Computed values

When Ta<sub>3</sub>TiSr<sub>4</sub>O<sub>12</sub> (P4/mmm) is calculated with r²SCAN, the bulk modulus is 193 GPa.
When magnesium orthogermanate (Mg<sub>2</sub>GeO<sub>4</sub>) (I-42d) is calculated with r²SCAN, the bulk modulus is 98 GPa. Experiment gives Mg2GeO4 (Pnma) a bulk modulus of 124.6 GPa (powder, synchrotron XRD in a diamond-anvil cell).
We ran r²SCAN on Mo<sub>3</sub>Si<sub>4</sub>As<sub>4</sub>Se<sub>2</sub>S<sub>6</sub> (Cm) and found that its bulk modulus is 29 GPa.
We ran r²SCAN on Pt<sub>4</sub>Mg<sub>3</sub>Sc (Pmma) and found that its bulk modulus is 138 GPa.
We ran r²SCAN+rVV10 on SnCl<sub>3</sub> (R-3c) and found that its bulk modulus is 20 GPa.
When Be<sub>9</sub>Co<sub>2</sub>B (R3m) is calculated with r²SCAN, the bulk modulus is 171 GPa.
We ran r²SCAN+D4 on molybdenite (molybdenum disulfide) (P6<sub>3</sub>/mmc) and found that its bulk modulus is 55 GPa. As measured, it has a bulk modulus of 53.4 GPa (powder, energy-dispersive synchrotron XRD in a diamond anvil cell).
When LiSr6Ga6TaO18 (R-3) is calculated with r²SCAN, the bulk modulus is 51 GPa.
When InAgTeSe (Cc) is calculated with r²SCAN+rVV10, the bulk modulus is 49 GPa.
We ran r²SCAN on Nb<sub>2</sub>Au<sub>3</sub>Cu<sub>3</sub>Te<sub>8</sub> (R3m) and found that its bulk modulus is 32 GPa.
We ran r²SCAN on HfZrN2 (P63/mmc) and found that its bulk modulus is 269 GPa.
When mercury titanate (HgTiO<sub>3</sub>) (R3c) is calculated with r²SCAN+rVV10, the bulk modulus is 168 GPa.